DFT results

Formula & Space group & experiment & Theory & V/N [A^3/atom] \\
\hline
KMnFeAs₂ & P4₂/mmc & - & r2SCAN & 22.8 \\
Sr₂CuO₃ & Immm & volume 14.54 Å³/atom (diffraction) & PBE & 14.9 \\
BaThV2O8 & I-4m2 & - & r2SCAN & 15.7 \\
K₂BaI₄ & Cc & - & r2SCAN+rVV10 & 41.1 \\
CsCoWCl₆ & Pmma & - & r2SCAN+U+rVV10 & 29.4 \\
LaB₃O₆ & R3 & LaB3O6 (C2/c): volume 10.60 Å³/atom (diffraction) & r2SCAN & 8.7 \\
NaMn₄O₈ & C2/m & - & r2SCAN & 12.4 \\
NiPtTaTe₂ & Pnma & - & r2SCAN+rVV10 & 21.0 \\
Sr₃Os₂Tc₂O₁₂ & R32 & - & r2SCAN & 12.5 \\
TlAgSe & Pnma & volume 25.11 Å³/atom (diffraction) & optB86b-vdW & 24.3 \\
Sr2CoMnO6 & I4/mmm & - & r2SCAN+U & 11.4 \\
Mg4CdS5 & C2/m & - & PBE & 18.5 \\
SrLu₂O₄ & P2/m & - & r2SCAN & 16.1 \\
PdTa₂S₆ & C2/m & volume 19.25 Å³/atom (diffraction) & r2SCAN & 20.5 \\
LiSnBr₃ & R-3c & - & r2SCAN+rVV10 & 31.3 \\
KSrTe₄ & P4/nbm & - & r2SCAN & 37.2 \\